{"formula": "trigonal ordered Hf0.5Zr0.5S2", "sg": "P-3m1", "case": "(0001) biaxial strain, ε∥ = +1.6%, ε⊥ = 0", "xc": "GW (G0W0 from PBE)", "calculated smallest direct gap [eV]": 2.353}
{"formula": "monoclinic gallium aluminum phosphide (GaAl5P6)", "sg": "Pm", "xc": "PBE0@PBE", "calculated band gap [eV]": 2.9}
{"formula": "K2ClBr", "sg": "R-3m", "case": "+3% uniaxial strain along [11-20], other dimensions held", "xc": "SevenNet-l3i5+D3(BJ) (machine-learned potential)", "remark": "without LO-TO splitting", "highest zone-center phonon [cm⁻¹]": 141}
{"formula": "DyTaO4", "sg": "P2/c", "case": "-1% biaxial strain in the (010) plane", "xc": "DFT (PBEsol)", "lattice constant a [Å]": 5.068, "lattice constant b [Å]": 5.490, "lattice constant c [Å]": 5.249, "density [g/cm³]": 9.335, "mean distance to the nearest neighbour [Å]": 1.974, "shortest distance from Dy to its first shell of neighbours [Å]": 2.255, "experiment": "DyTaO4 (P2/c): a = 5.14 Å (on the paper's own axes)"}